Calculations on Hf2Ti2Mn3Ir (space group Pmmm) (ε_biax = +1.6% in the (100) plane) with r2SCAN meta-GGA (remark: doubtful) yield a near-Fermi-level density of states (DOS, window half-width ≈ 0.2 eV) of 0.662 states/eV per atom, a spin polarisation of the electronic states near the Fermi level of -74.48 % and a maximum site-projected spin moment of 1.254 μ_B.
With GGA-PBEsol, we obtain for LaMnSiN (space group P4/nmm) (opposite spins on successive (001) layers) a V/N of 15.2 A^3/atom.
Calculations on hexagonal LiO (space group P63/mmc) (-4.5% biaxial strain in the (10-10) plane, other dimensions held) with HSE06 hybrid DFT yield an electron effective mass of 0.93 m_e.
Calculations on C6H18AlCl3N2 (space group Pnma) (+2% uniaxial strain along [100]) with r2SCAN+D4 yield a V/N of 10.0 A^3/atom. As measured, unstrained C6H18AlCl3N2 (Pnma) has a volume of 10.38 Å³/atom (203 K, diffraction).
Calculations on C4H9As7 (space group P21/m) with rVV10 yield a near-Fermi-level density of states (DOS, window half-width ≈ 0.4 eV) of 0.154 states/eV per atom.
With GGA-PBEsol, we obtain for CsAgPtF6 (space group P312) an electron effective mass of 3.21 m_e.
With BEEF-vdW, we obtain for RhPdNi2Ga2 (space group P4mm) a V/N of 13.9 A^3/atom.
With GGA-PBEsol, we obtain for Lu2ScCuO6 (space group P-1) a strong optical absorption onset E_onset at 10 μm⁻¹ of 1.335 eV, a reflectance at 589 nm of 25.16 %, a n(589 nm) of 2.114, a k at 589 nm of 1.266, a n(193 nm) of 2.299 and a k at 193 nm of 0.820.
With vdW-DF2, we obtain for Ba2MnS3 (space group Pnma) (remark: not the ground state) a net magnetic moment μ of 0.83 Bohr magnetons per atom.
With GGA-PBEsol, we obtain for CrTiNbN3 (space group P3m1) (ε_biax = +0.75% in the (10-10) plane) a near-Fermi-level density of states (DOS, window half-width ≈ 0.2 eV) of 0.408 states/eV per atom, a spin polarisation of the electronic states near the Fermi level of -6.60 %, a maximum site-projected spin moment of 1.984 μ_B, a ΔE vs. the undeformed cell of 1.621 meV per atom and a half-trace of the in-plane stress tensor (compression negative) of 3.877 GPa.
Calculations on CsLaCdTe3 (space group Cmcm) (+1.5% [100] uniaxial strain) with HSE06 hybrid DFT yield a maximum first-shell bond length around cadmium of 2.925 Å and an average Poisson strain of -0.419 %.
Calculations on Mg3Al2O6 (space group R3m) with GW (G0W0 from HSE06) yield a calculated direct band gap of 6.578 eV.
With SCAN+rVV10, we obtain for NbWPtCu (space group Pmm2) (at a pressure of 16 GPa) a near-Fermi-level density of states (DOS, window half-width ≈ 0.2 eV) of 0.599 states/eV per atom and an average electron speed at the Fermi level of 4.270 10⁵ m/s.
With PET-OMat-S (machine-learned potential), we obtain for Sn2Si4GeC (space group Pm) (at a pressure of 6 GPa) a V/N of 19.9 A^3/atom.
With GGA-PBEsol, we obtain for In5GaNAs5 (space group Cm) (at 4 GPa) a V/N of 23.4 A^3/atom.
Calculations on V6GaFe (space group Pm-3) with RPA@r2SCAN yield an enthalpy of formation of -0.18 eV per atom.